Benchmark for Li8SnO6 (R-3)

Volume
- lab: 8.77 Å³/atom (diffraction)
- calculated, PET-MAD-S 1.6+D3(BJ) (machine-learned potential): 8.492 Å³/atom
- calculated, HSE06 hybrid DFT: 8.64 Å³/atom
- calculated, GGA-PBE: 9 Å³/atom
- calculated, SevenNet-0 (machine-learned potential): 9.101 Å³/atom
- calculated, SevenNet-l3i5 (machine-learned potential): 9.11 Å³/atom
- calculated, DFT-LDA: 8.571 Å³/atom
- calculated, GGA-PBEsol: 8.753 Å³/atom
- calculated, rigid-ion Morse (force field): 8.922 Å³/atom
- calculated, SevenNet-0+D3(BJ) (machine-learned potential): 8.648 Å³/atom
- calculated, PET-OMat-S+D3(BJ) (machine-learned potential): 8.58 Å³/atom
- calculated, r2SCAN+rVV10: 8.61 Å³/atom
- calculated, PET-MAD-S 1.6 (machine-learned potential): 8.688 Å³/atom
- calculated, the RPA on the volume (on PBEsol's orbitals): 8.75 Å³/atom
- calculated, r2SCAN meta-GGA: 8.68 Å³/atom

Lattice constant c
- lab: 15.28 Å (X-ray diffraction)
- lab: 15.267 Å (diffraction)
- lab: 15.278 Å (neutron diffraction)
- calculated, GGA-PBE: 15.44 Å
- calculated, GGA-PBEsol: 15.28 Å

Lattice constant a
- lab: 5.461 Å (neutron diffraction)
- lab: 5.464 Å (diffraction)
- lab: 5.46 Å (X-ray diffraction)
- calculated, GGA-PBE: 5.508 Å
- calculated, GGA-PBEsol: 5.457 Å